Computed values

Formula	Symmetry	System	Functional	Remark	Result	experimental value
TaVN₂	P-6m2	-	PBEsol	-	ΔHf -1.29 eV/atom	-
Li2AuSn	F-43m	-	WC	-	density of states within about 0.2 eV of the Fermi energy 0.251 states/eV per atom; ⟨vF⟩ 10.59 10⁵ m/s	-
Heusler NbRu₂Al	-	at 12 GPa	AM05	-	computed E_gap 0.00 eV	-
AlBAs₂	R3m	-	PBE	-	atomic volume 18.7 A^3/atom	-
CdCSe3	R-3c	-	SevenNet-l3i5 (machine-learned potential)	doubtful: it relaxed to a cell whose proportions differ from the given one's by over 8%	atomic volume 24.8 A^3/atom	-
rock-salt indium nitride	-	-	PBEsol	-	ν (Hill average) 0.255; aggregate compressional wave velocity VP 6.117 km s⁻¹; transverse elastic wave velocity in the polycrystal 3.506 km s⁻¹; elastic Debye temperature θD 498.8 K	InN (P63mc): Debye temperature 660 K (calorimetric, fit over narrow temperature range, heat capacity Debye fit)
AlB2-type HfB2	P6/mmm	-2.4% uniaxial strain along [0001]	PBEsol	-	lattice parameter a 3.142 Å; cell parameter along the c axis 3.365 Å; calculated density 11.55 g/cm3; nearest-neighbor distance averaged over all atoms 2.034 Å; minimum first-shell distance around B 1.814 Å; first-shell B bond distance (max.) 1.814 Å	unstrained HfB2 (AlB2 type, P6/mmm): a = 3.142, c = 3.477 Å, density 11.2 g/cm³ (X-ray density)
V₃HfCN₃	P4mm	-	SevenNet-0 (machine-learned potential)	-	Voigt–Reuss–Hill shear modulus 34.94 GPa; modulus of elasticity (Hill average) 100.1 GPa; elastic stiffness constant C11 373.2 GPa; elastic stiffness constant C12 279.7 GPa; elastic stiffness constant C13 166.9 GPa; elastic stiffness constant C33 304.5 GPa	-
zinc-blende aluminum phosphide	F-43m	+2.4% uniaxial strain along [001], other dimensions held	r2SCAN+D4	-	computed E_gap 1.87 eV	unstrained AlP (F-43m): band gap 2.45 eV (300 K)
Sc₂InN₃	P-3m1	-	GW (G₀W₀@PBE)	-	computed lowest direct band-gap energy E_dir 3.113 eV	-
NbGa₃	I4/mmm	-	PBE	-	atomic volume 16.2 A^3/atom	volume 15.65 Å³/atom (293 K, diffraction)
cubic BAs	F-43m	-	LDA	-	average electron effective mass 0.30 m0	-
Ga₂AlAs₃	I-4m2	-	PBE	-	atomic volume 23.9 A^3/atom	-
A15 Mo₃Ge	Pm-3n	-	TPSS	doubtful: it includes the strain energy of another functional's geometry	ΔHf -0.19 eV/atom	formation enthalpy -21 kJ/mol
TiTaCN	P4/mmm	-	r2SCAN	-	density of states within about 0.2 eV of the Fermi energy 0.324 states/eV per atom; ⟨vF⟩ 8.451 10⁵ m/s	-
wurtzite zinc oxide	-	-0.8% biaxial strain in the (0001) plane	PBEsol	-	average electron effective mass 0.13 m0	unstrained ZnO (P63mc): electron mass 0.3 m_e